Computed values

As measured, Bi2S3 (Pnma) has a smallest direct gap of 1.7 eV (electrodeposited film).
Task: estimate the M06 result for orthorhombic bismuth sulfide (uniaxial [001] strain of -2%).
Answer: computed lowest direct band-gap energy E_dir 2.783 eV

Task: estimate the r2SCAN result for ZnHgSSe (P6_3mc).
Answer: computed lowest direct band-gap energy E_dir 0.616 eV

Q: What does DD-r2SCANH give for C7H5IO2 (P2_1) (4.5 GPa)?
A: The computed lowest direct band-gap energy E_dir is 3.168 eV.

Q: What does HSE06 give for TlSbF8 (Amm2)?
A: The computed lowest direct band-gap energy E_dir is 3.471 eV and the median energy of optical excitations is 12.83 eV.

Task: estimate the r2SCAN+rVV10+SOC result for PbGeBr4 (P2/m).
Answer: computed lowest direct band-gap energy E_dir 2.323 eV

Task: estimate the HSE06+D3 result for ZnBiPTe (R-3m) ((0001)-plane biaxial strain: +1%, cell clamped out of plane).
Answer: computed lowest direct band-gap energy E_dir 0.975 eV

Task: estimate the HSE06+D3(BJ) result for C16H14IN3S2 (P1).
Answer: computed lowest direct band-gap energy E_dir 3.804 eV

Task: estimate the HSE06+D3(BJ) result for InHSe (P-1).
Answer: computed lowest direct band-gap energy E_dir 2.161 eV

Q: What does DD-RSH-CAM give for LiBrI6 (R-3m)?
A: The computed lowest direct band-gap energy E_dir is 2.249 eV.

Task: estimate the LDA result for C6H14O5 (C2) (3 GPa).
Answer: computed lowest direct band-gap energy E_dir 5.969 eV

Q: What does HSE06 give for Sc3Y2LaO9 (Cm)?
A: The computed lowest direct band-gap energy E_dir is 5.033 eV.

When unstrained SnS2 (CdI2 type (C6), P-3m1) is measured, the smallest direct gap is 2.88 eV (direct transition, optical absorption).
Task: estimate the HSE06+D3 result for 4H-SnS2 (P63mc) (+1% uniaxial strain along [11-20]).
Answer: computed lowest direct band-gap energy E_dir 2.522 eV, median energy of optical excitations 6.724 eV, strain energy per atom 0.845 meV/atom and uniaxial stress (tension positive) 1.179 GPa

Q: What does HSE06 give for Al4Ga3In3P6As4 (Cm)?
A: The computed lowest direct band-gap energy E_dir is 1.791 eV.

Q: What does LDA give for Ti2HfSiC4 (P3m1)?
A: The computed lowest direct band-gap energy E_dir is 0.955 eV.

Task: estimate the r2SCAN result for carbon dioxide (CO2) (Pnma) (1.5 GPa).
Answer: computed lowest direct band-gap energy E_dir 7.424 eV

Q: What does HSE06 give for PbBi2ZrO6 (R3)?
A: The computed lowest direct band-gap energy E_dir is 3.564 eV.

Task: estimate the HSE06 result for cesium hexafluorovanadate(V) (CsVF6) (F-43m).
Answer: computed lowest direct band-gap energy E_dir 5.225 eV

Task: estimate the HSE06 result for RhAuSe2 (P6_3/mmc) (strained +6.75% in shear between [0001] and [11-20]).
Answer: computed lowest direct band-gap energy E_dir 1.648 eV, strain energy per atom 4.739 meV/atom and σ_shear 1.036 GPa

Task: estimate the RS-DDH result for PdMg2O4 (Cmmm).
Answer: computed lowest direct band-gap energy E_dir 3.930 eV

Task: estimate the HSE06 result for TlAgRb2F6 (C2/m) (uniaxial [100] strain of +1%).
Answer: computed lowest direct band-gap energy E_dir 2.671 eV, strain energy per atom 0.106 meV/atom and uniaxial stress (tension positive) 0.290 GPa

Q: What does r2SCAN give for NaICl2 (P63/mmc)?
A: The computed lowest direct band-gap energy E_dir is 1.577 eV.

Task: estimate the LDA result for tungsten hexachloride (WCl6) (R-3).
Answer: computed lowest direct band-gap energy E_dir 1.744 eV

Task: estimate the WC result for KSbF6 (Fm-3m) (+1.5% uniaxial strain along [001]).
Answer: computed lowest direct band-gap energy E_dir 5.462 eV

Task: estimate the HSE06+D3 result for dibromogermane (GeH2Br2) (C2/c).
Answer: computed lowest direct band-gap energy E_dir 5.596 eV and reciprocal of the direction-averaged inverse hole effective mass 3.150 mₑ

Q: What does SCAN give for SnAuYS3 (Cmcm) ((001)-plane biaxial strain: +1.5%, cell clamped out of plane)?
A: The computed lowest direct band-gap energy E_dir is 1.212 eV.

Q: What does HSE06 give for cesium silver bismuth chloride double perovskite ((001)-plane biaxial strain: -2.25%, cell clamped out of plane)?
A: The computed lowest direct band-gap energy E_dir is 3.849 eV, the reciprocal of the direction-averaged inverse hole effective mass is 0.402 mₑ, the strain energy per atom is 6.687 meV/atom and the ⟨σ_∥⟩ (tension positive) is -1.490 GPa.

Q: What does DSH give for SiSeS (Pm)?
A: The computed lowest direct band-gap energy E_dir is 4.666 eV.

Q: What does r2SCAN give for CsGeSb (P6_3mc)?
A: The computed lowest direct band-gap energy E_dir is 0.459 eV.

Task: estimate the HSE06 result for Al4GaP2As3 (R3m) (strained +5.4% in shear between [11-20] and [0001]).
Answer: computed lowest direct band-gap energy E_dir 2.414 eV, strain energy per atom 8.487 meV/atom and σ_shear 2.298 GPa

Measurements on TaBiBa2O6 (R-3) find a band gap of 3.2 eV (film, 40 nm, optical absorption).
Q: What does GW (G₀W₀@HSE06) give for monoclinic TaBiBa2O6 (uniaxial [001] strain of +0.75%)?
A: The computed lowest direct band-gap energy E_dir is 3.825 eV and the median energy of optical excitations is 8.303 eV.

Q: What does LDA (VWN) give for Ge4SeTe3 (Pm) (uniaxial [100] strain of -0.8%)?
A: The computed lowest direct band-gap energy E_dir is 0.449 eV.

Task: estimate the HSE06 result for Al5AsSb4 (I-4).
Answer: computed lowest direct band-gap energy E_dir 2.240 eV